Calculated properties

Formula & Space group & Case & Functional & Result & lab value \\
\hline
Hg$_3$Zn$_4$S$_7$ & #119 & - & r²SCAN & orientationally averaged effective hole mass (harmonic average) 0.285 mₑ & - \\
MgZr$_3$Zn$_2$NiAl$_2$ & #38 & - & HSE & calculated band-gap energy 0.00 eV & - \\
Ba$_2$LuO$_3$Cl & #129 & - & r²SCAN & orientationally averaged effective hole mass (harmonic average) 1.511 mₑ & - \\
SrMgS$_2$O$_8$ & #148 & - & HSE & lowest optical-branch frequency at the BZ center (negative for an imaginary mode) 83.99 cm-1 & - \\
ScYPt$_2$ & #123 & - & GGA-PBEsol & mean atomic volume 18.9 Å^3/atom & - \\
NaLi$_2$Ta$_3$O$_6$ & #8 & - & GGA-PBEsol & formation energy per atom -2.36 eV/atom & - \\
ScNiSn & #216 & - & r²SCAN & mean atomic volume 19.3 Å^3/atom & ScNiSn (Pnma): volume 18.03 Å³/atom (diffraction) \\
LaGaSe$_2$ & #4 & under 1 GPa pressure & PET-OMAD-S (machine-learned potential) & lowest optical-branch frequency at the BZ center (negative for an imaginary mode) 27.19 cm-1 & - \\
Mg$_4$AlGa$_3$As$_4$O$_4$ & #1 & - & HSE & average electron effective mass 0.21 mₑ & - \\
PbTiO$_3$ (lead titanium oxide) & #11 & - & GGA-PBEsol & formation energy per atom -2.39 eV/atom & PbTiO3 (macedonite, P4mm): formation enthalpy -1198.7 kJ/mol (298.15 K) \\
Sc$_5$Au & #12 & - & HSE & mean atomic volume 23.3 Å^3/atom & - \\
Fe$_3$CoPt$_2$ & #123 & - & LDA & DOS within ~0.2 eV of E$_F$ 1.025 states/eV per atom; spin polarization P close to the Fermi level -50.81 %; largest atomic spin magnetic moment 2.768 Bohr magnetons & - \\
SrYAl$_4$ & #216 & -0.5% isotropic strain within the (110) plane & GGA-PBEsol & DOS within ~0.2 eV of E$_F$ 0.571 states/eV per atom; energy relative to the unstrained structure 0.465 meV/atom; average in-plane normal stress (+ tensile, − compressive) -0.749 GPa & - \\
Ca$_3$SiO & #74 & - & HSE & calculated band-gap energy 0.62 eV & band gap 0.87 eV (powder, diffuse reflectance) \\
V2MoCu & P4/nmm & - & r²SCAN & theoretical density 8.077 g/cm3; mean NN distance 2.576 angstrom; lattice parameter a 3.057 angstrom; unit-cell parameter c 11.50 angstrom; ⟨d⟩ from the Cu site to its 14 NNs 2.718 angstrom & - \\
HgZn3Se3Te & P3m1 & - & HSE & calculated band-gap energy 0.29 eV & - \\
BaCu3In & I4mm & - & vdW-DF3-opt2 & DOS within ~0.2 eV of E$_F$ 0.426 states/eV per atom & - \\
BeCd$_2$S$_2$Se & #119 & - & r²SCAN & bulk modulus K 67 GPa & - \\
Mo$_2$Cr$_3$Fe & #166 & uniaxial [11$\bar{2}$0] strain of +1.5% & PET-OMat-S (machine-learned potential) & energy relative to the unstrained structure 1.876 meV/atom; uniaxial stress (tension positive) 3.029 GPa & - \\
CaZn & #63 & - & MACE-MPA-0 (machine-learned potential) & mean atomic volume 26.3 Å^3/atom & - \\
ScRhAg$_2$ & #139 & - & PET-OMat-S (machine-learned potential) & formation energy per atom -0.40 eV/atom & - \\
GaBNP & #26 & - & PBEsol on HSE06 bands+SOC & orientation-averaged electron mobility at 300 K 362.7 cm²/Vs; electron mobility parallel to the applied stress at 300 K 259.3 cm²/Vs; electron mobility μ$_e$ at 300 K averaged over directions normal to the stress axis 414.3 cm²/Vs; μ$_p$ at 300 K (isotropic average) 188.6 cm²/Vs; μ$_p$ (∥ stress, 300 K) 434.8 cm²/Vs; mean hole mobility transverse to the applied stress at 300 K 65.54 cm²/Vs & - \\
SrCaPt3Zn & R3m & at 10 GPa & revTPSS & DOS within ~0.2 eV of E$_F$ 0.264 states/eV per atom & - \\
Zn2SnO4 & Cmmm & - & HSE & calculated minimum vertical band gap 2.624 eV & - \\
Hf$_2$SnSe$_6$ & #164 & +0.5% isotropic strain within the (0001) plane & r2SCAN+D3(BJ) & energy relative to the unstrained structure 0.575 meV/atom; average in-plane normal stress (+ tensile, − compressive) 0.709 GPa & - \\
LaBrI$_2$ & #63 & (010) biaxial strain, ε$_∥$ = +3%, ε$_⊥$ = 0 & r2SCAN+D4 & calculated band-gap energy 2.87 eV & - \\
defect stannite zinc indium selenide & - & - & r2SCAN+rVV10 & calculated minimum vertical band gap 1.340 eV & ZnIn2Se4 (I-42m): band gap 1.82 eV (film, 293 K, optical absorption) \\
AgCuCdSiSe4 & I-4 & - & r2SCAN+D3(BJ) & average electron effective mass 0.11 mₑ & - \\
SnMoS$_4$ & #8 & - & rVV10 & bulk modulus K 36 GPa & - \\
In$_2$AlP$_3$ & #164 & -2% isotropic strain within the (0001) plane & GGA-PBEsol & resistivity ρ at 300 K 39.0 micro-ohm cm & - \\
SnGe$_3$O$_4$ & #1 & - & rVV10 & formation energy per atom -1.36 eV/atom & - \\
InScGe$_2$O$_7$ & #5 & in the YScGe$_2$O$_7$ lattice & r²SCAN & ε(0) 12.0 & - \\